First-principles data

wurtzite aluminium arsenide [P63mc]
functional: GW (G₀W₀@PBE)
theoretical smallest valence-to-conduction band gap at the same k-point: 2.492 eV
experiment: AlAs (F-43m): smallest direct gap = 3.13 eV

platinum ditelluride, atomically thin sheet
functional: rSCAN
theoretical smallest valence-to-conduction band gap at the same k-point: 1.244 eV

GeO2Zn [P4mm], at 1 GPa
functional: LDA (VWN)
theoretical smallest valence-to-conduction band gap at the same k-point: 1.794 eV

Ga2In2SSe3 [P3m1], -2% equibiaxial strain in (0001)
functional: HSE06@PBE
theoretical smallest valence-to-conduction band gap at the same k-point: 1.772 eV

HgMgO4Zn2 [P3m1]
functional: HSE06
theoretical smallest valence-to-conduction band gap at the same k-point: 0.931 eV

KTlAl2F8 [Cmmm], -1% biaxial strain in the (001) plane
functional: revPBE
theoretical smallest valence-to-conduction band gap at the same k-point: 6.076 eV

α-quartz silicon(IV) oxide
functional: PBE
theoretical smallest valence-to-conduction band gap at the same k-point: 6.486 eV
experiment: SiO2 (P42/mnm): optical gap = 8.75 eV (single crystal, 290 K, optical absorption threshold)

WO3 [Pm-3m], +1% biaxial strain in the (001) plane
functional: GW (G₀W₀@PBE)
theoretical smallest valence-to-conduction band gap at the same k-point: 1.901 eV
experiment: unstrained WO3 (P21/c): smallest direct gap = 3.5 eV (direct optical gap, photoelectrochemical)